Simulation summary

MoRh [P4/mmm] / r2SCAN meta-GGA / density of states within about 0.2 eV of the Fermi level 0.489 states/eV per atom / mean Fermi velocity 7.608 10⁵ m/s
lead [Im-3m, #229] / WC / density of states within about 0.2 eV of the Fermi level 0.574 states/eV per atom / mean Fermi velocity 13.43 10⁵ m/s
Ga2AgLi [Fm-3m, #225], on the lattice of LiPdGa2 / DFT (PBE) / density of states within about 0.2 eV of the Fermi level 0.273 states/eV per atom / mean Fermi velocity 11.47 10⁵ m/s
fluorite-type Ga2Pt [Fm-3m, #225] / r2SCAN meta-GGA / density of states within about 0.2 eV of the Fermi level 0.351 states/eV per atom / mean Fermi velocity 11.45 10⁵ m/s
Nb2CaBaO6 [Fm-3m, #225], on the lattice of BaSrNb2O6 / r2SCAN meta-GGA / density of states within about 0.2 eV of the Fermi level 0.260 states/eV per atom / shear modulus (Hill average) 84.12 GPa / Young's modulus (Hill average) 217.9 GPa / elastic constant C11 337.1 GPa / elastic constant C12 97.88 GPa / elastic constant C44 66.26 GPa
TaRuSn2O6 [Fm-3m, #225] / DFT (PBEsol) / density of states within about 0.2 eV of the Fermi level 0.351 states/eV per atom / spin polarisation near the Fermi level -47.93 % / largest spin moment on one atom 0.648 μB
Ni [Im-3m] / DFT (PBE) (remark: doubtful) / density of states within about 0.2 eV of the Fermi level 1.661 states/eV per atom
PdIr2 [I4/mmm, #139] / DFT (PBE) / density of states within about 0.2 eV of the Fermi level 1.335 states/eV per atom
Ru6BSi2 [P-62m, #189] / DFT (PBE) / density of states within about 0.2 eV of the Fermi level 0.818 states/eV per atom
ZrHf [Pm-3m, #221] / DFT (PBE) / density of states within about 0.2 eV of the Fermi level 1.841 states/eV per atom / mean Fermi velocity 3.721 10⁵ m/s / energy relative to the CuPt type structure 73.79 meV/atom
AlB2-type titanium diboride [P6/mmm, #191] / r2SCAN meta-GGA / density of states within about 0.2 eV of the Fermi level 0.135 states/eV per atom / shear modulus (Hill average) 267.4 GPa / Young's modulus (Hill average) 597.5 GPa / elastic constant C11 678.5 GPa / elastic constant C12 66.53 GPa / elastic constant C13 101.3 GPa [lab value: shear modulus 259 GPa (polycrystal, dynamic resonance), Young's modulus 551 GPa (298 K), C11 690 GPa (single crystal), C12 48.98 GPa (single crystal, 300 K), C13 95.25 GPa (single crystal, 300 K)]
ReWV2Zr2 [C2/m, #12], +3% shear strain between [010] and [100] / DFT (PBEsol) / density of states within about 0.2 eV of the Fermi level 0.797 states/eV per atom / energy relative to the unstrained cell 3.314 meV/atom / shear stress 2.135 GPa
RhCs2Cl3I3 [R3m, #160] / PW91 / density of states within about 0.2 eV of the Fermi level 1.000 states/eV per atom / spin polarisation near the Fermi level -64.25 % / largest spin moment on one atom 0.413 μB
ZnHgS2 [P4/mmm, #123] / r2SCAN meta-GGA / density of states within about 0.2 eV of the Fermi level 0.237 states/eV per atom / mean Fermi velocity 6.278 10⁵ m/s
NiAg2GeO4 [Pmm2, #25], -2% biaxial strain in the (001) plane / DFT (PBEsol) / density of states within about 0.2 eV of the Fermi level 0.307 states/eV per atom / spin polarisation near the Fermi level 24.42 % / largest spin moment on one atom 0.478 μB / energy relative to the unstrained cell 7.983 meV/atom / mean in-plane stress, positive in tension -5.477 GPa
AlNiCo [I4mm, #107], +3% uniaxial strain along [110] / DFT (PBEsol) / density of states within about 0.2 eV of the Fermi level 1.411 states/eV per atom / mean Fermi velocity 1.827 10⁵ m/s / spin polarisation near the Fermi level -65.07 % / largest spin moment on one atom 1.050 μB